Simulation summary

Calculations on GaBP2 (space group R3m) (+4.5% uniaxial strain along [11-20]) with DFT (PBEsol) yield a cell parameter a of 3.522 angstrom, a lattice parameter c of 17.48 angstrom, a D$_{calc}$ of 3.685 g cm⁻³, an average nearest-neighbor distance of 2.064 angstrom, a minimum first-shell coordination distance d$_{min}$ of B of 1.954 angstrom and a longest B bond length in the first coordination shell of 2.173 angstrom. With DFT (PBEsol), we obtain for wolframite-type ScTaO$_{4}$ a bulk modulus K of 184 GPa. Calculations on cubic Sr$_{4}$SO$_{3}$ (space group Pm$\bar{3}$m) with HSE06@PBE yield a calculated energy band gap of 4.29 eV. Calculations on tetragonal HfZrCO (space group P4/mmm) with DFT (r2SCAN) yield a Debye temperature from elastic constants of 525.4 K. With DFT (PBEsol), we obtain for face-centered cubic Al (-1.5% biaxial strain in the (001) plane) a near-Fermi-level density of states (DOS, window half-width ≈ 0.2 eV) of 0.383 states/eV per atom, an average Fermi velocity of 14.91 10⁵ m/s, an unscreened plasma energy averaged over polarisation directions of 12.41 eV, a Drude ħω_p (ab-plane component) of 12.31 eV, an unscreened plasma frequency along c of 12.61 eV and a direction-averaged ρλ of 5.063 10⁻¹⁶ Ω m². When unstrained Al (Fm-3m) is measured, the plasma energy is 14.98 eV, the plasma energy is 15.3 eV (Drude fit to optical data), the plasma energy is 14.76 eV (Drude parameter) and the product of resistivity and mean free path is 7.6 10⁻¹⁶ Ω m² (single crystal, by Fuchs' model, residual resistivity against thickness). Calculations on hexagonal NiTe with DFT (PBEsol) yield a bulk modulus K of 119 GPa. In experiments on it, the bulk modulus is 103 GPa. Calculations on cubic SrAg$_{3}$ (space group Pm$\bar{3}$m) with DFT (PBEsol) yield a bulk modulus K of 53 GPa. With DFT (PBE), we obtain for tetragonal WTaAl$_{2}$ (space group P4/mmm) (on the lattice of TiTaAl2) a near-Fermi-level density of states (DOS, window half-width ≈ 0.2 eV) of 0.629 states/eV per atom and an average Fermi velocity of 4.856 10⁵ m/s. With MACE-MPA-0 (machine-learned potential), we obtain for tetragonal SrAl$_{4}$ (space group I4/mmm) (on the lattice of SrGa4) (remark: without LO-TO splitting) a top zone-centre optical mode of 368 cm⁻¹. Calculations on CdZnSe2 (space group R3m) (on the lattice of MgZnSe2) with optB88-vdW yield a calculated energy band gap of 0.62 eV. As measured, unstrained CdZnSe2 (alloy, F-43m) has a band gap of 2.1 eV (experimental value quoted from Adachi's 2009 compilation). Calculations on cubic Mo$_{3}$Al (space group Pm$\bar{3}$m) with EAM (force field) yield a wavenumber of the lowest-lying optical phonon at the Brillouin zone centre (negative if imaginary) of 136.2 cm⁻¹. Calculations on L12 MgAg$_{3}$ (-1.6% biaxial strain in the (001) plane) with WC yield a near-Fermi-level density of states (DOS, window half-width ≈ 0.2 eV) of 0.269 states/eV per atom, an average Fermi velocity of 12.52 10⁵ m/s and an average in-plane normal stress (+ tensile, − compressive) of -0.979 GPa. Calculations on hexagonal TaP (space group P6$_{3}$/mmc) with DFT-LDA yield a calculated energy band gap of 0.00 eV. As measured, TaP (I41md) has a band gap of 0 eV (metallic, no gap). Calculations on fluorite CdF2 (space group Fm-3m) (+2.4% biaxial strain in the (001) plane, other dimensions held) with DFT-LDA yield a m$_{e}$* of 0.36 m_e. As measured, unstrained CdF2 (Fm-3m) has an electron mass of 0.4 m_e. With DFT (PBEsol), we obtain for cubic In$_{3}$BP$_{4}$ (space group P$\bar{4}$3m) a bulk modulus K of 82 GPa. Calculations on antifluorite Li$_{2}$O (+1.2% biaxial strain in the (111) plane) with PBE+D3 yield an energy relative to the unstrained structure of 1.205 meV per atom and an average in-plane normal stress (+ tensile, − compressive) of 2.243 GPa.